When Na2MnTeO6 in R3, rhombohedral (spins alternating (10-10) planes) is calculated with GGA-PBEsol, the largest atomic spin magnetic moment is 2.651 Bohr magnetons and the E − EFM (FM-initialized reference) is -7.77 meV per Mn atom.
We ran PBEsol+SOC on HoY2O4I in P4/mmm, tetragonal (on the lattice of HoBi2O4I) and found that its largest atomic spin magnetic moment is 3.714 Bohr magnetons and its magnitude of the largest atomic orbital magnetic moment is 3.193 Bohr magnetons.
When Mg2CuFeO3Se in P4/nmm, tetragonal is calculated with HSE06, the largest atomic spin magnetic moment is 4.192 Bohr magnetons.
When Na2NiCrF7 in Imma (-1.5% biaxial strain in the (001) plane, other dimensions held) is calculated with GGA-PBEsol, the largest atomic spin magnetic moment is 2.834 Bohr magnetons, the strain energy per atom is 3.944 meV per atom and the average in-plane normal stress (+ tensile, − compressive) is -2.745 GPa.
As measured, MnTe (P63/mmc) has an ordered moment of 4.62 μB (for Mn, at 2 K, by neutron diffraction, on a single crystal). We ran HSE06 on MnTe in F-43m, cubic (-1.5% biaxial strain in the (111) plane) and found that its largest atomic spin magnetic moment is 4.516 Bohr magnetons.
We ran PBEsol+SOC on CsIrF6 in R-3m, rhombohedral (+1.5% uniaxial strain along [0001], other dimensions held) and found that its largest atomic spin magnetic moment is 0.691 Bohr magnetons and its magnitude of the largest atomic orbital magnetic moment is 0.267 Bohr magnetons.
We ran vdW-DF-C09 on KFeO6Cl in P312 (at 5 GPa) and found that its largest atomic spin magnetic moment is 1.566 Bohr magnetons.
We ran HSE06 on TiMn2Te6 in C2/m, monoclinic (+3% shear strain between [010] and [001]) and found that its largest atomic spin magnetic moment is 3.821 Bohr magnetons.
We ran GGA-PBEsol on CuAlF6 in P-3, trigonal (remark: doubtful) and found that its largest atomic spin magnetic moment is 0.950 Bohr magnetons.
We ran r²SCAN on TaMnRhPt in Pmmm, orthorhombic (spins parallel) and found that its largest atomic spin magnetic moment is 3.445 Bohr magnetons.
We ran HSE06 on RbMnSe2 in C2/c, monoclinic and found that its largest atomic spin magnetic moment is 3.676 Bohr magnetons.
We ran PBEsol+SOC on Rb3CrH6 in Fm-3m, cubic and found that its largest atomic spin magnetic moment is 2.844 Bohr magnetons and its magnitude of the largest atomic orbital magnetic moment is 0.018 Bohr magnetons.